GGA-PBEsol run on Ca3In2As4 [Pnnm], neutral In-on-As antisite (6-fold site), 36-atom cell (remark: doubtful) finished: total magnetic moment per cell = 0.223 Bohr magnetons, largest atomic spin magnetic moment = 0.041 Bohr magnetons
rSCAN run on CrSi2 [P6422], (0001) surface, 12.6 Å film (remark: doubtful) finished: E_vac − EF = 4.23 eV; vs experiment: CrSi2 (P6222): work function = 3.78 eV
HSEsol run on ordered W0.5Mo0.5S2 [Pmmn], freestanding sheet, 3 layers finished: calculated direct band gap = 2.170 eV; vs experiment: bulk W0.5Mo0.5S2 (alloy, P63/mmc): smallest direct gap = 1.85 eV (photoluminescence)
GGA-PBEsol run on (110) C surface [Fd-3m], 10.1 Å film, hydrogen-capped finished: surface formation energy with respect to the bulk and H2 molecules = -0.794 J/m2